Cd3S2Se (space group Cm) was studied in PBEsol, where its theoretical minimum vertical band gap equals 0.806 eV. anatase-type SnO2 (at 9 GPa) was studied in GW (G0W0 from PBE), where its theoretical minimum vertical band gap equals 4.321 eV. Experiment gives SnO2 (P42/mnm) a band gap of 3.5 eV (n-type electrode). InAlPAs (space group P3m1) was studied in MS2, where its theoretical minimum vertical band gap equals 1.261 eV. Within HSE06+D3(BJ), HgZn3Se2Te2 (space group P3m1) (biaxially strained by +3% in the (0001) plane) is found to have a theoretical minimum vertical band gap of 0.537 eV. trigonal Se (space group P3221) (+2% biaxial strain in the (11-20) plane, other dimensions held) was studied in r2SCAN+D3(BJ), where its theoretical minimum vertical band gap equals 0.591 eV. Experiment gives unstrained Se (P3221) a smallest direct gap of 1.95 eV (at an unstated temperature). Within r2SCAN, MnSe (space group P6_3/mmc) (ε_[0001] = +0.5%, uniaxial) is found to have a theoretical minimum vertical band gap of 1.637 eV. As measured, MnSe (F-43m) has a band gap of 3.4 eV (film). 1T-HfS2 (biaxially strained by +1% in the (0001) plane) was studied in GW (G0W0 from PBE), where its theoretical minimum vertical band gap equals 2.855 eV. Mo2Se3Te (space group P3m1) (-3% biaxial strain in the (0001) plane, other dimensions held) was studied in rev-vdW-DF2, where its theoretical minimum vertical band gap equals 1.043 eV. Experimentally, Mo2Se3Te (alloy, P63/mmc) has an optical gap of 1.42 eV (1 layer, photoluminescence peak).